Calculated properties

formula, symmetry, system, functional, remark, result, expt.
Ca2AlSi, Amm2, -, SCAN, -, N(E) within ~0.2 eV of EF 0.300 states/eV per atom; ⟨vF⟩ 4.465 10⁵ m/s, -
SrPdSiGe2, Fmm2, -, WC, -, average volume per atom 19.6 Å3/atom, -
MoP2, Cmc21, -2% equibiaxial strain in (100), HSE06 hybrid DFT, -, N(E) within ~0.2 eV of EF 0.134 states/eV per atom; strain energy Es 16.64 meV per atom; average in-plane stress (tensile positive) -9.568 GPa, -
AgCu2I4, I-4, -, OFR2, -, N(E) within ~0.2 eV of EF 0.762 states/eV per atom, -
Sr4AsSe2I, P2/m, -, PET-OMat-S+D3(BJ) (machine-learned potential), -, isotropic shear modulus μ (Hill approximation) 23.44 GPa; Young's modulus (Voigt–Reuss–Hill average) 58.43 GPa; highest zone-center phonon frequency of the computed cell 168.8 cm^-1; ν_VRH 0.246; longitudinal wave velocity of the polycrystalline aggregate 3.892 km s⁻¹; polycrystalline transverse sound velocity 2.259 km s⁻¹, -
ZrNi2Cu3, P6/mmm, -, HSE06 hybrid DFT, -, N(E) within ~0.2 eV of EF 0.388 states/eV per atom, -
alpha-quartz SiO2, -, -2% equibiaxial strain in (0001), optB88-vdW, -, computed minimum direct energy gap 6.247 eV, "unstrained SiO2 (P42/mnm): optical gap = 8.75 eV (single crystal, 290 K, optical absorption threshold)"
LaGe, Pnma, -, DFT (PBEsol), -, crystallographic density Dx 6.784 g cm⁻³; mean nearest-neighbour distance 2.895 Å; a 8.408 Å; length of lattice vector b 4.082 Å; c-axis length 6.034 Å; mean Ge-site bond distance (CN = 2) 2.657 Å, "a = 8.467, b = 4.13, c = 6.11 Å (polycrystal, powder X-ray diffraction, on the paper's own axes)"
Mn7S3Te4, Imm2, in the Zn7S3Te4 lattice, r²SCAN+rVV10, -, computed Eg 0.00 eV, -
β-WP2, -, -2% equibiaxial strain in (001), HISS, -, N(E) within ~0.2 eV of EF 0.115 states/eV per atom; strain energy Es 17.71 meV per atom; average in-plane stress (tensile positive) -10.08 GPa, -
Ta2CSeTe, Cm, -, r²SCAN+D3(BJ), -, a 5.823 Å; length of lattice vector b 3.361 Å; c-axis length 9.325 Å; crystallographic density Dx 10.56 g cm⁻³; mean nearest-neighbour distance 2.426 Å; average distance from Te to its 3 nearest neighbors 2.823 Å, -
CaNiSi2, P63/mmc, -, DFT (PBEsol), -, electrical resistivity at 300 K 14.9 micro-ohm cm, -
MoS3, P4/ncc, -, rVV10, -, computed Eg 0.85 eV, -
KTlPbI4, Cm, -, r²SCAN+rVV10, doubtful: it includes the strain energy of another functional's geometry, enthalpy of mixing ΔH_mix from the C2/m end members Tl2PbI4 and K2PbI4 -0.113 meV per atom, -
CsCuGe2, P42/mmc, -, r2SCAN meta-GGA, -, average volume per atom 49.2 Å3/atom, -
Tl2AgRhH6, P-3m1, -, DFT (PBEsol), -, direction-averaged hole mass mh (harmonic mean) 0.723 mₑ, -
BaMg2SbBi, P3m1, -, DFT-LDA, -, Debye temperature ΘD from the average sound velocity 227.4 K, -
LiBeZrAu, F-43m, -, revTPSS, -, computed Eg 0.87 eV, -
AgAlO2, I-42d, -, B1WC, -, computed Eg 2.07 eV, "AgAlO2 (β, cristobalite type): band gap = 2.83 eV"
IrRhCdIn, F-43m, -, r2SCAN meta-GGA, -, crystallographic density Dx 13.20 g cm⁻³; mean nearest-neighbour distance 2.774 Å; a 6.405 Å; mean In-site bond distance (CN = 8) 2.774 Å, -
AgCdAsO4, I-4, -, HSE06 hybrid DFT, -, computed Eg 2.31 eV, -
Cd4SSe2Te, R3m, -, MACE-MPA-0 (machine-learned potential), -, isotropic shear modulus μ (Hill approximation) 13.35 GPa; Young's modulus (Voigt–Reuss–Hill average) 35.99 GPa; stiffness matrix element C11 61.19 GPa; stiffness matrix element C12 29.54 GPa; stiffness matrix element C13 26.29 GPa; stiffness matrix element C33 67.81 GPa, -
Cs3WO3F3, R3, -, DFT (PBEsol), -, εs 9.4, -
SiSn, Pnnm, -, revPBE0, -, computed minimum direct energy gap 1.540 eV, -
SnZr3, I4/mmm, -, HISS, -, computed Eg 0.00 eV, "SnZr3 (A15, Pm-3n): band gap = 0 eV (a metal, no gap)"
BaCuSn3, I4mm, -, MACE-MPA-0 (machine-learned potential), without LO-TO splitting, highest phonon wavenumber at q = 0 (without LO–TO splitting) 165 cm^-1, -
LaNiCuGa, R3m, -, vdW-DF-cx, -, N(E) within ~0.2 eV of EF 0.727 states/eV per atom; ⟨vF⟩ 3.830 10⁵ m/s, -
Hf8Ag2CuNi, I4/mmm, -, MS-B86bl, -, average volume per atom 19.1 Å3/atom, -
MgPdInSn, P3m1, -, HSE06 hybrid DFT, -, frequency of the lowest Γ-point optical mode (negative values denote imaginary frequencies) 76.83 cm^-1, -
Sr2SnTe3Se, Ama2, -, HSE06 hybrid DFT, -, computed Eg 2.04 eV, -
B2 NiAl, Pm-3m, -, r2SCAN meta-GGA, -, average volume per atom 11.7 Å3/atom, volume = 11.96 Å³/atom (diffraction)
BaBi2O4, C2/m, -, DFT (PBEsol), -, computed minimum direct energy gap 1.684 eV, -